{"formula": "VRh3", "sg": "Pm-3m", "xc": "r²SCAN", "volume per atom [A^3/atom]": 13.4, "experiment": "volume = 13.66 Å³/atom (diffraction)"}
{"formula": "rhombohedral intermetallic Ti2V3Mn", "sg": "R-3m", "xc": "r2SCAN+rVV10", "volume per atom [A^3/atom]": 14.0}